Computed values

## BeMg3Hg3S7 (R3m, rhombohedral)
PBEsol+D3(BJ) results
calculated band-gap energy: 0.73 eV

## Fe5Co4Pd (P4/mmm, tetragonal), +2% biaxial strain parallel to (001)
PBE results
V/N: 12.1 Å³/atom

## rock-salt VC (Fm-3m)
PET-OMat-S (machine-learned potential) results
compression modulus: 274 GPa

## SiO2 (I4_1/amd, tetragonal)
BKS (force field) results
remark: doubtful
ΔE (vs. C2/c phase): -75.79 meV atom⁻¹

## MnSbO3 (C2/c, monoclinic), magnetic ordering: ferromagnetic
PBEsol+U results
magnetic moment: 0.80 μ_B/atom

## TaWSSe3 (P3m1)
PBE+D3(BJ) results
V/N: 19.9 Å³/atom

## Re11MnSi4 (Amm2, orthorhombic)
PBE results
V/N: 14.1 Å³/atom

## CuBiS2 (Pnma, orthorhombic)
GLLB-SC results
hole effective mass (harmonic mean over directions): 1.429 m₀

## Zr5TaC4 (P3m1, trigonal), under an applied pressure of 1.5 GPa
PET-OMAD-S (machine-learned potential) results
V/N: 15.0 Å³/atom

## CaPbNb2O6 (Amm2), -3% uniaxial strain along [100]
SevenNet-l3i5 (machine-learned potential) results
V/N: 13.5 Å³/atom

## InGa3Al2P6 (P-4m2, tetragonal)
PBEsol results
E_f: -0.41 eV atom⁻¹

## CuSnAl2S5 (P3m1)
rev-vdW-DF2 results
lattice constant a: 3.579 Å
c: 14.98 Å
theoretical density: 3.961 g cm⁻³
average distance from each atom to its closest neighbor: 2.450 Å
shortest Al–X distance (X in the first shell): 2.340 Å
longest Al–neighbour distance in the first coordination sphere: 2.617 Å

## ordered InP0.6As0.4 (R3m, rhombohedral), under uniaxial strain of +0.5% in the [0001] direction
SevenNet-0 (machine-learned potential) results
V/N: 27.7 Å³/atom

## As2OTe2 (P4/nmm, tetragonal), under an applied pressure of 6 GPa
SCAN results
remark: doubtful
mean density of states in a window of roughly ±0.2 eV centred on E_F: 0.124 states/eV per atom

## CrMn2AlN (P4/mmm)
PET-OMat-S (machine-learned potential) results
E_f: -0.39 eV atom⁻¹

## RbLaRu2O6 (P4/mmm, tetragonal)
SevenNet-l3i5 (machine-learned potential) results
remark: without LO-TO splitting
top zone-centre optical mode: 531 cm-1

## FeCo2NiB2 (Cm, monoclinic), +2% biaxial strain parallel to (010)
PET-OMat-S (machine-learned potential) results
V/N: 9.0 Å³/atom

## Y2FeO4 (Pbca)
PBE+U results
magnetic moment: 0.00 μ_B/atom

## ordered W0.5Mo0.5S2 (P-6m2, hexagonal), under an applied pressure of 1 GPa
PBE+D3(BJ) results
remark: without LO-TO splitting
top zone-centre optical mode: 470 cm-1

## NiAs-type MoN
optB88-vdW results
V/N: 10.2 Å³/atom
experiment: MoN (P63mc): volume = 10.01 Å³/atom (diffraction)

## alpha-Sn (Fd-3m, cubic)
PET-OMAD-S (machine-learned potential) results
compression modulus: 42 GPa
experiment: bulk modulus = 42.5 GPa (semiconducting form)

## CuP2 (P2_1/c, monoclinic), -0.5% biaxial strain parallel to (010)
PBE results
longest Cu–neighbour distance in the first coordination sphere: 2.477 Å

## RbTlSnF6 (P3m1)
PBEsol results
V/N: 16.7 Å³/atom

## TaNbS5 (Amm2, orthorhombic), under an applied pressure of 6 GPa
optB88-vdW results
V/N: 23.1 Å³/atom